Simulation summary

Sc3Al2N5 (R-3m), (0001) in-plane biaxial strain of +3%
functional: DFT-PBEsol
elastic strain energy: 28.88 meV atom⁻¹
average in-plane stress (tensile positive): 14.63 GPa

Ca2NiN2 (I4/mmm)
functional: DFT-PBEsol
remark: doubtful: it relaxed to a cell whose proportions differ from the given one's by over 8%
mean atomic volume: 15 Å3/atom
expt.: volume 15.56 Å³/atom (297 K, diffraction)

Ba5RaAs3I3 (Cm)
functional: hybrid DFT (HSE06)
mean atomic volume: 43 Å3/atom

BaYAgTe3 (Cmcm)
functional: r2SCAN+SOC
formation enthalpy: -1.5 eV per atom